DFT results

ordered Ba<sub>0.5</sub>Sr<sub>0.5</sub>FeO<sub>3</sub> (space group P4/mmm), spins parallel | WC | calculated electronic band gap: 0.00 eV
Hf-Zn-Ga compound Hf<sub>4</sub>Zn<sub>2</sub>Ga<sub>5</sub> (space group P2/m) | PBEsol (remark: without LO-TO splitting) | top zone-centre optical mode: 246 cm-1
Cd2SnS2Te (space group I4/mmm) | HSE06 | calculated electronic band gap: 0.00 eV
Fe-Sn-Pb compound FeSnPb (space group Ima2), on the lattice of RuSnPb | r2SCAN | DOS within ~0.2 eV of E<sub>F</sub>: 0.568 states/eV per atom | spin polarization near the Fermi level: -33.26 % | maximum spin magnetic moment on a single atom: 2.602 μ_B
MgZn<sub>2</sub>SeTe<sub>2</sub> (space group P3m1) | PBEsol | C13: 30.52 GPa | C33: 90.98 GPa | C44: 15.74 GPa | ν<sub>VRH</sub>: 0.323 | polycrystalline P-wave velocity: 3.874 km s⁻¹ | S-wave velocity of the polycrystalline material: 1.980 km s⁻¹
C<sub>10</sub>H<sub>10</sub>O<sub>2</sub>S<sub>2</sub> (space group C2/c) | r2SCAN+rVV10 | mean atomic volume: 10.1 A^3/atom [experimental value: volume = 10.54 Å³/atom (153 K, diffraction)]
Li-Ni compound LiNi<sub>5</sub> (space group R32) | MACE-MPA-0 (machine-learned potential) | G<sub>Hill</sub>: 63.87 GPa | Hill Young's modulus E<sub>H</sub>: 167.8 GPa | total energy with respect to the P-62m structure: -11.00 meV/atom | ν<sub>VRH</sub>: 0.313 | polycrystalline P-wave velocity: 5.563 km s⁻¹ | S-wave velocity of the polycrystalline material: 2.900 km s⁻¹
Nb-Co compound NbCo<sub>2</sub> (space group P6<sub>3</sub>/mmc), +0.8% biaxial strain in the (0001) plane | HSE06 | calculated electronic band gap: 0.00 eV [experimental value: unstrained NbCo2 (MgCu2 type, Fd-3m): band gap = 0 eV (a metal, no gap)]